Simulation summary

formula; symmetry; case; method; remark; result; expt.
AlIn2P3; I-4m2, no. 119; -; a search for surface states (r2SCAN+rVV10); may differ on a face or cut of like energy; "calculated reach of empty surface states into the gap 0.37 eV; calculated reach of filled surface states into the gap 0.00 eV; calculated part of the gap that surface states fill 0.37 eV"; -
InNbO4; P2/c, no. 13; -; an optimally tuned hybrid (PBE-based, with a spin-orbit correction); -; calculated excess of the least direct gap over the band gap, by the optimally tuned hybrid 0.13 eV; -
GeIrO4; Cmmm, no. 65; -; DFT (r2SCAN); -; "shear modulus 117 GPa; Young's modulus 306 GPa"; -
Cd4Te5Zn; R3m, no. 160; point defect Na_Cd; the study of a defect (r2SCAN+rVV10, against HSE06's band edges, with one trapped carrier's self-interaction removed); -; defect's formation energy in mid-gap, under the growth that favours it 0.56 eV; -
B2Ir2Sr; Fddd, no. 70; -; DFT (r2SCAN); -; bulk modulus 178 GPa; -
(111)-oriented BaCu2Sb2 surface; P4/nmm, no. 129; -; DFT (r2SCAN); -; surface energy 0.59 J/m2; -
BaCu8O24Sr15; C2, no. 5; -; r2SCAN+U; -; volume 14.7 Å³/atom; -
BiCaPd6; P4/mmm, no. 123; -; DFT (r2SCAN); -; net moment 0.00 μB/atom; -
Ruddlesden-Popper Ba2O4Sn; -; -; DFT (r2SCAN); -; "density 6.59 g/cm³; energy above competing phases -31 meV/atom; cohesive energy 5.26 eV/atom"; Ba2O4Sn (I4/mmm): density = 6.4 g/cm³ (nanostructure, experimental, nanocrystalline powder, hydrostatic in toluene)
Ga5InN6; P3m1, no. 156; point defect v_Ga×; DFT (r2SCAN); -; change of the net moment by a vacancy 1 μB; -
(100)-oriented Fe11O24Ti5 surface; P1, no. 1; -; DFT (r2SCAN); -; surface energy 1.16 J/m2; -
MgCr2O4; Fd-3m; -; r2SCAN+U; -; volume 10.4 Å³/atom; volume = 10.32 Å³/atom (293 K, diffraction)
wurtz-stannite CdCu2S4Si; -; -; r2SCAN+rVV10; -; "mean surface energy of the equilibrium shape 0.546 J/m²; formation energy of a 5 nm particle -0.549 eV per atom"; -
fergusonite LuNbO4; C2/c; -; hybrid DFT (HSE06); without LO-TO splitting; top optical phonon 832 cm-1; -
O6Sr2UZn; P2_1/c, no. 14; -; hybrid DFT (HSE06); -; "complexity factor of the electrons in HSE06 0.0; least vertical distance from the electrons' band to the next, near its edge, in HSE06 0.00 eV; assured complexity factor of the electrons in HSE06 0.0; assured density-of-states mass of the electrons in HSE06 14.23 mₑ; least vertical distance from the electrons' band to the next, near its edge, in HSE06, up to 5 eV 0.00 eV"; -
Co2CuGe2; Pnma; -; DFT (r2SCAN); -; net moment 0.00 μB/atom; -
Mg3Ni2Al9; Immm; (110) surface, no spin; r2SCAN+rVV10; perhaps lowered by a distortion; surface energy 1.12 J/m2; -
AlCdSbTe; R3m, no. 160; -; r2SCAN with spin-orbit coupling; -; "linear coefficient of the conduction edge's spin splitting in r2SCAN 0.15 eV Å; share of Rashba's pattern in the conduction edge's spins in r2SCAN 100 %; share of the conduction edge's spins on one axis in r2SCAN 50 %; overall share of the conduction edge's spins on one axis in r2SCAN 50 %; valley splitting of the valence edge in r2SCAN 0.000 meV"; -
(10-1)-oriented CuTe2Ti surface; P2_1/m, no. 11; -; DFT (r2SCAN); -; work function 4.65 eV; -
Al32C16OSe8S7; I-4; -; r2SCANh; -; volume 15.5 Å³/atom; -
CaNi5; P6/mmm, no. 191; -; DFT (r2SCAN); -; "density 6.92 g/cm³; energy above competing phases 1 meV/atom; cohesive energy 4.29 eV/atom; states at Fermi level 0.86 per eV per atom"; density = 6.5 g/cm³
Al2BiP; I-42d; -; DFT (r2SCAN); -; energy of formation -0.32 eV/atom; -
Ba24W6AsBrO48; Fm-3m; no spin; hybrid DFT (HSE06); -; volume 16.9 Å³/atom; -
half-Heusler NiSbSc; F-43m, no. 216; -; r2SCAN+rVV10; -; "density 6.74 g/cm³; energy above competing phases -240 meV/atom; cohesive energy 4.97 eV/atom"; -
C3MgZr4; R-3m, no. 166; -; DFT (r2SCAN); -; volume 16.0 Å³/atom; -
AsMgPSn; I2_12_12_1, no. 24; point defect Zn_i; r2SCAN+rVV10, against HSE06's band edges; -; "defect's donor level, below the conduction-band bottom 0.22 eV; defect's deepest level, from the nearer band edge 0.72 eV"; -
CdMoTeO6; P-421m; -; r2SCAN+rVV10; -; "exfoliation energy 34.6 meV/Å²; exfoliation energy without the dispersion term 16.3 meV/Å²"; -
Sr6Ge5N2; Pmmn; -; DFT (r2SCAN); -; "shear modulus 34 GPa; Young's modulus 83 GPa"; -
(310)-oriented Ni3P-type GeTa3 surface; -; -; DFT (r2SCAN); -; surface energy 2.48 J/m2; -
OsTh2; P-3m1, no. 164; -; r2SCAN+rVV10; -; "density 12.01 g/cm³; cohesive energy 7.22 eV/atom; states at Fermi level 0.954 per eV per atom"; -
Mg2GaPN4; Pmn21; -; DFT (r2SCAN); -; calculated band gap 3.13 eV; -
orthorhombic InLiSe2; -; -; r2SCAN+rVV10; -; "density 4.48 g/cm³; energy above competing phases -54 meV/atom; cohesive energy 3.44 eV/atom"; density = 4.47 g/cm³ (orthorhombic)